Computed values

## Pb6CdTe7 (I4/mmm)
GFN1-xTB (tight binding) results
lowest optical phonon at the zone centre (negative if imaginary): 15.26 cm⁻¹

## SiH2F2 (C2/c)
PET-MAD-S 1.6+D3(BJ) (machine-learned potential) results
energy of formation: -1.66 eV/atom

## VMoP2 (P-3m1)
PET-MAD-S 1.6 (machine-learned potential) results
transverse speed of sound in a polycrystal: 4.806 km/s
elastic Debye temperature: 657.6 K

## TiSi2C3 (Cmc21)
r²SCAN results
energy of formation: -0.30 eV/atom

## Sc2CI2 (R-3m), initial space group C2/m
r²SCAN results
remark: doubtful: it includes the strain energy of another functional's geometry
energy relative to the P-3m1 structure: 0.53 meV/atom

## BaCuPb2 (Cmcm)
PET-OMat-S (machine-learned potential) results
volume: 30.5 Å³/atom

## CaAl2ZrO6 (P4/mmm), on the lattice of SrAl2ZrO6
GGA-PBEsol results
mean distance to the nearest neighbour: 1.985 Å
mean distance from the Ca site to its 12 nearest neighbours: 2.717 Å

## Ne (neon) (Fm-3m)
HSE06+D3 results
remark: doubtful: two programs disagree under rVV10
hole mass (harmonic mean over directions): 5.897 m_e

## Ti4AlSiC2 (P-6m2)
rVV10 results
energy of formation: -0.72 eV/atom

## MoTe2 (molybdenum ditelluride) (P-6m2), at p = 2 GPa
AK13 results
remark: doubtful
refractive index at 589 nm: 4.151
measured: MoTe2 (2H, P63/mmc) at ambient pressure: refractive index = 4.84 (at 1550 nm, in the basal plane, spectroscopic ellipsometry)

## AgSbSe (Pnma)
r²SCAN results
energy of formation: -0.13 eV/atom

## Ta3NbFe4Co4Ga4 (P-43m), +3% biaxial strain parallel to (111)
PET-OMat-S (machine-learned potential) results
volume: 13.6 Å³/atom